First-principles data

wurtzite ZnTe (P6_3mc, No. 186), under biaxial strain of +3% in the (11-20) plane, other dimensions fixed; HSEsol; calculated smallest valence-to-conduction band gap at the same k-point 1.645 eV; vs experiment: ZnTe (P63mc): band gap = 2.3 eV (nanostructure, micro-photoluminescence of single nanowires at room temperature)
C17H22B10 (P-1); r²SCAN+D3(BJ) (remark: doubtful: the cell isn't fully relaxed); me* 5.72 m0
ErPSe4 (I41/amd); HSE06 hybrid DFT; highest spin moment of any atom 2.999 μB
Al5CoTa (P4/mmm, No. 123), in the HfCoAl5 lattice; DFT (PBEsol); D(E) averaged from about 0.2 eV below to about 0.2 eV above EF 0.515 states/eV per atom
V2Co2Se3S3 (Pm, No. 6); vdW-DF3-opt2; mean atomic volume 15.9 Å³/atom
CuAlSSe (I212121), +3% biaxial strain in the (010) plane; HSE06 hybrid DFT; calculated band-gap energy 2.54 eV
monoclinic ScOF (P21/c); r2SCAN meta-GGA; me* 2.59 m0
LuAgS2 (I41md), at 3 GPa; r2SCAN meta-GGA; me* 0.28 m0
C6H8Tl2O4 (P-1, No. 2); HSE06+D3(BJ); calculated smallest valence-to-conduction band gap at the same k-point 4.559 eV; hole effective mass (harmonic mean over directions) 1.868 m0
AuAg2 (P-3m1, No. 164); AM05 (remark: doubtful: it includes the strain energy of another functional's geometry); E_form -0.02 eV/atom
In2AlSe3 (P1, No. 1); SevenNet-0+D3(BJ) (machine-learned potential); mean atomic volume 28.1 Å³/atom
Zr2SiGeO8 (Pmma, No. 51); DFT (PBEsol); calculated band-gap energy 1.45 eV
Pt3VSe6Te2 (P3m1, No. 156), +2% [11-20] uniaxial strain, lateral dimensions fixed; HSE06+D3(BJ); highest spin moment of any atom 1.940 μB
FeCsI2Br (C2/m, No. 12), UUD spin structure; PBEsol+U; net magnetization 0.27 μB/atom
PbHf4C2As (P-6m2, No. 187); r2SCAN meta-GGA; E_form -0.97 eV/atom
CuAuPt4Co2 (P4mm, No. 99), -1.5% isotropic strain within the (110) plane; DFT (PBEsol); D(E) averaged from about 0.2 eV below to about 0.2 eV above EF 0.890 states/eV per atom; spin polarisation in the vicinity of the Fermi level -47.48 %; highest spin moment of any atom 1.948 μB; elastic strain energy 5.423 meV per atom; average in-plane stress (tensile positive) -4.278 GPa